Calculated properties

- hexagonal AlZn₃PAs₂ (P6̄m2): DFT-PBEsol cell volume per atom 19.3 A^3/atom
- β-CdH₂O₂, +3% strain applied along the [112̄0] axis: DFT (LDA) cell volume per atom 9.4 A^3/atom; vs experiment: unstrained CdH2O2 (Cm): volume = 9.85 Å³/atom (diffraction)
- trigonal VTiHfN₃ (P3m1): PET-OMAD-S (machine-learned potential) cell volume per atom 9.7 A^3/atom
- tetragonal ordered Zr₀.₅Ti₀.₅O₂ (I4̄m2), -3% strain applied along the [001] axis: CHGNet 0.3.0 (machine-learned potential) cell volume per atom 13.1 A^3/atom
- rhombohedral PbSiBi₂ (R3m): DFT-PBE cell volume per atom 37.7 A^3/atom
- tetragonal Ni₃Pd₃FeMn (P4̄m2), (001) plane strained biaxially by -1%: PET-OMat-S (machine-learned potential) cell volume per atom 13.0 A^3/atom
- trigonal Re₇Cr₃ (P3m1): DFT-PBEsol cell volume per atom 13.8 A^3/atom
- hexagonal ZnHgK₂As₂ (P6̄m2): DFT (LDA) cell volume per atom 26.4 A^3/atom
- monoclinic V₂W₂S₅Te₃ (Cm): r2SCAN+D3(BJ) cell volume per atom 20.3 A^3/atom
- cubic MgZr₃ (Pm3̄m): DFT-PBE cell volume per atom 22.4 A^3/atom
- h-TiBaO₃: PET-MAD-S 1.6 (machine-learned potential) cell volume per atom 13.2 A^3/atom; vs experiment: volume = 13.21 Å³/atom (296 K, diffraction)
- hexagonal W₂Hf₂CN₃ (P6̄m2): PET-OMat-S (machine-learned potential) cell volume per atom 11.2 A^3/atom